Calculated properties

orthorhombic MoAg (space group Cmmm) was studied in r²SCAN, where its volume equals 16.2 A^3/atom.
tetragonal HfZr2NbO8 (space group P-4m2) (+1% [100] uniaxial strain) was studied in PBEsol (remark: doubtful), where its average DOS within approximately ±0.4 eV of the Fermi level equals 0.252 states/eV per atom.
InAl3O6 (space group Cm) was studied in PBEsol, where its reciprocal of the direction-averaged inverse hole effective mass equals 2.843 m₀.
monoclinic WTi3Si2Ge2 (space group Pm) was studied in r²SCAN, where its a-axis length equals 4.930 Å, its b equals 3.055 Å, its lattice parameter c equals 8.160 Å, its crystallographic density Dx equals 7.145 g/cm3, its ⟨dNN⟩ equals 2.634 Å and its conventional unit-cell parameter β equals 90.34 deg.
Within PBEsol, hexagonal FeTe (space group P63/mmc) (remark: without LO-TO splitting) is found to have a maximum zone-center phonon frequency (no LO-TO splitting) of 204 cm-1.
Within PBEsol, an atomically thin sheet of WNbSTe3 is found to have a ⟨dNN⟩ of 2.557 Å, a z_max − z_min of the atomic positions of 3.772 Å, an a-axis length of 3.497 Å, a b of 6.019 Å and an average Nb-site bond length (6 nearest neighbors) of 2.671 Å.
Within PET-OMAD-S (machine-learned potential), In3AlN4 (space group Pm) (+3% biaxial strain in the (001) plane) is found to have a volume of 14.6 A^3/atom.
Measurements on unstrained C (diamond, Fd-3m) find a band gap of 5.45 eV. C (space group Fd-3m) (+2.4% biaxial strain in the (001) plane) was studied in PBEsol0, where its calculated VBM–CBM gap equals 5.10 eV.
PbSnO2 (space group P4mm) (+1.5% uniaxial strain along [110], other dimensions held) was studied in HSE06@PBE, where its calculated lowest direct band-gap energy E_dir equals 2.517 eV.
rhombohedral B4AlNAs4 (space group R3m) was studied in PBEsol, where its min. optical phonon freq. at Γ (imag. as negative) equals 82.60 cm-1.
SnGe3 (space group P-4m2) (P-4m2 order) was studied in LDA, where its average DOS within approximately ±0.4 eV of the Fermi level equals 0.083 states/eV per atom.
Within PBEsol, tetragonal ordered AlP0.5As0.25Sb0.25 (space group P-42m) is found to have a volume of 23.1 A^3/atom.
orthorhombic CsAlSeTe (space group Fmmm) (-1.5% [010] uniaxial strain) was studied in PBE, where its a-axis length equals 6.998 Å, its b equals 12.23 Å, its lattice parameter c equals 13.24 Å, its crystallographic density Dx equals 4.293 g/cm3, its ⟨dNN⟩ equals 2.773 Å and its shortest Cs–X distance (X in the first shell) equals 3.499 Å.
Within PBE, monoclinic ordered Ta0.5Nb0.5C (space group Cm) (at the lattice parameters of TaNbN2) is found to have an average DOS within approximately ±0.4 eV of the Fermi level of 0.317 states/eV per atom.
Sn6C5 (space group C2/m) (+2.25% shear strain between [010] and [001]) was studied in PBEsol, where its average DOS within approximately ±0.4 eV of the Fermi level equals 0.292 states/eV per atom, its elastic strain energy equals 1.613 meV atom⁻¹ and its shearing stress equals 1.476 GPa.
Within optB86b-vdW, cubic SnBi (space group Fm-3m) is found to have an average DOS within approximately ±0.2 eV of the Fermi level of 0.591 states/eV per atom, a Hill-averaged shear modulus GH of 22.71 GPa, an aggregate Young's modulus Y (VRH) of 59.18 GPa, an elastic tensor component C11 of 122.6 GPa, an elastic tensor component C12 of 13.76 GPa and an elastic tensor component C44 of 11.48 GPa.
spinel cadmium indate (space group Fd-3m) was studied in PBE, where its calculated lowest direct band-gap energy E_dir equals 1.150 eV.
monoclinic ordered Ge1.5Si1.5N4 (space group Cc) ((010) in-plane biaxial strain of +3%) was studied in HSE06@PBE, where its calculated lowest direct band-gap energy E_dir equals 4.327 eV.
Within PET-OMat-S (machine-learned potential), tetragonal ordered Ge0.5Si0.5O2 (space group I-4) (+2% [001] uniaxial strain) is found to have a volume of 16.0 A^3/atom.
perovskite cesium cadmium fluoride (+3.6% [001] uniaxial strain) was studied in PBE, where its calculated lowest direct band-gap energy E_dir equals 3.979 eV.
In experiments on Sb2Se3 (R-3m), a = 4.02 Å (film, 15 nm, RHEED). In experiments on Sb2Se3 (orthorhombic, Pnma), the density is 5.81 g/cm³ (298 K). Within PBE+D3(BJ), rhombohedral antimony selenide (space group R-3m) is found to have a crystallographic density Dx of 6.085 g/cm3, a ⟨dNN⟩ of 2.836 Å, an a-axis length of 4.024 Å, a lattice parameter c of 28.05 Å and a Se-site bond distance averaged over the first neighbor shell of 2.888 Å.
Within SevenNet-0 (machine-learned potential), Tl3Br2I (space group P-6m2) is found to have a formation energy of -0.91 eV per atom.
tetragonal ScPb2SbO6 (space group P4/mmm) was studied in r²SCAN, where its a-axis length equals 5.731 Å, its lattice parameter c equals 4.073 Å, its crystallographic density Dx equals 8.405 g/cm3, its ⟨dNN⟩ equals 2.157 Å, its shortest Sc–X distance (X in the first shell) equals 2.036 Å and its maximum first-shell bond length around scandium equals 2.107 Å.
Li2PNO2 (space group Cmc21) (+3% biaxial strain in the (010) plane) was studied in r²SCAN, where its electron effective mass equals 0.57 m₀.
In the lab, MnO2 (P42/mnm) shows an ordered moment of 2.34 μB (for Mn). Within PBE, orthorhombic manganese dioxide (space group Pnnm) is found to have an average DOS within approximately ±0.2 eV of the Fermi level of 0.176 states/eV per atom and a largest atomic spin magnetic moment of 2.339 μB.
When unstrained KHF2 (I4/mcm) is measured, the refractive index is 1.354 (single crystal, at 589 nm, in the basal plane). Within LDA, tetragonal potassium bifluoride (space group I4/mcm) (uniaxial [100] strain of +1.5%, laterally clamped) is found to have a min. optical phonon freq. at Γ (imag. as negative) of 103.5 cm-1, a mean clamped-ion dielectric constant of 2.016 and a direction-averaged n(0) of 1.420.
Within rVV10, AlB3As4 (space group Amm2) is found to have an electron effective mass of 0.30 m₀.
Within PBE+D3(BJ), In8P7Sb (space group Cm) (remark: doubtful: it includes the strain energy of another functional's geometry) is found to have a formation energy of -0.16 eV per atom.
Within r²SCAN, rhombohedral NbSi6C5Ge2 (space group R3m) is found to have an average DOS within approximately ±0.4 eV of the Fermi level of 0.289 states/eV per atom.
Within PBE, tetragonal ordered CuAl0.5Ga0.5S2 (space group I-4) is found to have an a-axis length of 5.353 Å, a lattice parameter c of 10.59 Å, a crystallographic density Dx of 3.852 g/cm3, a ⟨dNN⟩ of 2.298 Å, a shortest Ga–X distance (X in the first shell) of 2.320 Å and a maximum first-shell bond length around gallium of 2.320 Å.
Experimentally, BN (F-43m) has a band gap of 6.4 eV (zincblende, 300 K). cubic boron nitride was studied in GW (G0W0@PBE), where its calculated VBM–CBM gap equals 6.10 eV.
orthorhombic ordered Sn0.5Si0.5O2 (space group Cmmm) ((001) in-plane biaxial strain of +1%) was studied in PBEsol, where its volume equals 10.1 A^3/atom.